Simulation summary

[r²SCAN] hexagonal La8CoIn3 [P63mc, #186]: average volume per atom = 31 Å³ per atom
[r2SCAN+rVV10] C4H10ClNO3 [P21]: average volume per atom = 10 Å³ per atom; vs experiment: volume 10.24 Å³/atom (150 K, diffraction)
[r2SCAN+rVV10] K2Ce2VS6 [C2/m]: average volume per atom = 27 Å³ per atom
[r²SCAN] CrB-type SrSi [Cmcm, #63]: average volume per atom = 28 Å³ per atom; vs experiment: volume 27.64 Å³/atom (diffraction)
[r2SCAN+rVV10] monoclinic Ca2CeThP4 [P2/m, #10]: average volume per atom = 25 Å³ per atom
[r2SCAN+U] orthorhombic Ni2PaRuO8 [Cmmm, #65]: average volume per atom = 11 Å³ per atom
[r2SCAN+rVV10] orthorhombic CeEuCuTeSe2 [Cmcm, #63]: average volume per atom = 28 Å³ per atom
[r²SCAN] trigonal RbHo(SO4)2 [P-3, #147]: average volume per atom = 16 Å³ per atom
[r²SCAN] orthorhombic ZrV14W [Cmmm, #65]: average volume per atom = 14 Å³ per atom
[r²SCAN] tetragonal NbV5Ru4 [P4/mmm, #123]: average volume per atom = 14 Å³ per atom
[r2SCAN+rVV10] LiCdIn2Cl5 [Cmc21]: average volume per atom = 26 Å³ per atom
[r²SCAN] tetragonal La4MgGa3 [P4/mmm, #123]: average volume per atom = 28 Å³ per atom